Calculated properties

r²SCAN run on Br4 Cu3 H12 N4 [No. 87] (remark: the magnetic order is undecided) finished: largest atom-resolved magnetic moment = 0.63 Bohr magnetons, magnetization = 0.00 T, energetic preference for ferromagnetism over the lowest-lying alternative ordering = 0.0 meV per magnetic atom
r2SCAN+U run on F6 Mn1 Pd1 Tl2 [No. 123] finished: largest atom-resolved magnetic moment = 4.17 Bohr magnetons, magnetization = 0.00 T, energetic preference for ferromagnetism over the lowest-lying alternative ordering = -206 meV per magnetic atom
r²SCAN run on Cl2 Cr1 P2 Si2 [No. 8] finished: largest atom-resolved magnetic moment = 3.41 Bohr magnetons, magnetization = 0.00 T, energetic preference for ferromagnetism over the lowest-lying alternative ordering = -43.8 meV per magnetic atom
r2SCAN+U+rVV10 run on Cl3 K1 Ni1 [No. 140] finished: largest atom-resolved magnetic moment = 1.64 Bohr magnetons, magnetization = 0.00 T, energetic preference for ferromagnetism over the lowest-lying alternative ordering = -116 meV per magnetic atom
PBE run on Rh2 Sn1 U2 [No. 127] finished: largest atom-resolved magnetic moment = 1.48 Bohr magnetons, magnetization = 0.00 T, magnitude of the spin polarization at the Fermi level = 0.0 %, energetic preference for ferromagnetism over the lowest-lying alternative ordering = -7 meV per magnetic atom [observed: ordered moment 0.53 μB (for U, at 1.9 K, by neutron diffraction, on a single crystal)]
r²SCAN run on K4MgFeSe4 [I222] finished: largest atom-resolved magnetic moment = 3.36 Bohr magnetons, magnetization = 0.00 T, energetic preference for ferromagnetism over the lowest-lying alternative ordering = -1 meV per magnetic atom
PBE run on Cu1 F6 Pt1 [No. 2] finished: largest atom-resolved magnetic moment = 0.65 Bohr magnetons, magnetization = 0.11 T, energetic preference for ferromagnetism over the lowest-lying alternative ordering = 2 meV per magnetic atom
r2SCAN+U run on Cs1 F2 Mn1 [No. 63] (remark: the magnetic order is undecided) finished: largest atom-resolved magnetic moment = 4.01 Bohr magnetons, magnetization = 0.59 T, magnitude of the spin polarization at the Fermi level = 34 %, energetic preference for ferromagnetism over the lowest-lying alternative ordering = 0.0 meV per magnetic atom
r²SCAN run on Cu2 O4 Pb1 [No. 88] finished: largest atom-resolved magnetic moment = 0.57 Bohr magnetons, magnetization = 0.00 T, energetic preference for ferromagnetism over the lowest-lying alternative ordering = -9 meV per magnetic atom
r²SCAN run on Al2 Sc1 Zr1 [No. 123] (remark: the magnetic order is undecided) finished: largest atom-resolved magnetic moment = 0.30 Bohr magnetons, magnetization = 0.12 T, magnitude of the spin polarization at the Fermi level = 4 %, energetic preference for ferromagnetism over the lowest-lying alternative ordering = 3 meV per magnetic atom
r²SCAN run on B2 Gd1 Mg2 Rh5 [No. 65] finished: largest atom-resolved magnetic moment = 7.01 Bohr magnetons, magnetization = 0.60 T, magnitude of the spin polarization at the Fermi level = 3 %, energetic preference for ferromagnetism over the lowest-lying alternative ordering = 1 meV per magnetic atom
r²SCAN run on Ti2CoNi [Fm-3m] finished: largest atom-resolved magnetic moment = 1.44 Bohr magnetons, magnetization = 0.05 T, magnitude of the spin polarization at the Fermi level = 3 %, energetic preference for ferromagnetism over the lowest-lying alternative ordering = 56.1 meV per magnetic atom
r²SCAN run on Ca2VO4 [Cmce] (remark: the magnetic order is undecided) finished: largest atom-resolved magnetic moment = 0.76 Bohr magnetons, magnetization = 0.14 T, magnitude of the spin polarization at the Fermi level = 100 %, energetic preference for ferromagnetism over the lowest-lying alternative ordering = 0.3 meV per magnetic atom
r2SCAN+U+rVV10 run on Fe1 O3 V1 [No. 148] finished: largest atom-resolved magnetic moment = 3.86 Bohr magnetons, magnetization = 0.69 T, energetic preference for ferromagnetism over the lowest-lying alternative ordering = -187 meV per magnetic atom [observed: Fe1 O3 V1 (phase not stated): saturation moment per atom 0.03 μB (4.2 K, at 11 kG, weak net moment, vibrating coil magnetometer)]
r²SCAN run on KLiMnTe2 [I-4m2] finished: largest atom-resolved magnetic moment = 4.32 Bohr magnetons, magnetization = 0.00 T, energetic preference for ferromagnetism over the lowest-lying alternative ordering = -83 meV per magnetic atom
r2SCAN+U run on Be1 Cr1 O2 [No. 131] finished: largest atom-resolved magnetic moment = 2.81 Bohr magnetons, magnetization = 0.00 T, energetic preference for ferromagnetism over the lowest-lying alternative ordering = -419 meV per magnetic atom
r2SCAN+U run on Ba2 Gd1 O6 U1 [No. 225] (remark: the magnetic order is undecided) finished: largest atom-resolved magnetic moment = 6.82 Bohr magnetons, magnetization = 0.55 T, energetic preference for ferromagnetism over the lowest-lying alternative ordering = 0.0 meV per magnetic atom
r2SCAN+U run on Fe1 Li1 O7 P2 [No. 4] finished: largest atom-resolved magnetic moment = 4.05 Bohr magnetons, magnetization = 0.00 T, energetic preference for ferromagnetism over the lowest-lying alternative ordering = -12.7 meV per magnetic atom [observed: ordered moment 4.6 μB (for Fe, at 1.5 K)]
r2SCAN+U run on Fe1 Mn1 Na1 O4 [No. 36] finished: largest atom-resolved magnetic moment = 3.79 Bohr magnetons, magnetization = 0.00 T, energetic preference for ferromagnetism over the lowest-lying alternative ordering = -40 meV per magnetic atom
r²SCAN run on NaMnVO4 [Cmcm] finished: largest atom-resolved magnetic moment = 4.04 Bohr magnetons, magnetization = 0.00 T, energetic preference for ferromagnetism over the lowest-lying alternative ordering = -11 meV per magnetic atom
PBE run on Ir1 Mn1 P1 [No. 62] finished: largest atom-resolved magnetic moment = 3.04 Bohr magnetons, magnetization = 0.88 T, magnitude of the spin polarization at the Fermi level = 58 %, energetic preference for ferromagnetism over the lowest-lying alternative ordering = 65 meV per magnetic atom
r2SCAN+U run on Cl5 Mn1 Rb2 [No. 63] (remark: the magnetic order is undecided) finished: largest atom-resolved magnetic moment = 3.72 Bohr magnetons, magnetization = 0.19 T, energetic preference for ferromagnetism over the lowest-lying alternative ordering = 0.0 meV per magnetic atom
r²SCAN run on Fe2SiO4 [Pnma] finished: largest atom-resolved magnetic moment = 3.42 Bohr magnetons, magnetization = 0.00 T, energetic preference for ferromagnetism over the lowest-lying alternative ordering = -24 meV per magnetic atom [observed: ordered moment 3.9 μB (olivine, for Fe, Fe II site, neutron diffraction)]
r2SCAN+rVV10 run on As2 Mn4 Te1 [No. 166] finished: largest atom-resolved magnetic moment = 4.27 Bohr magnetons, magnetization = 0.00 T, energetic preference for ferromagnetism over the lowest-lying alternative ordering = -287 meV per magnetic atom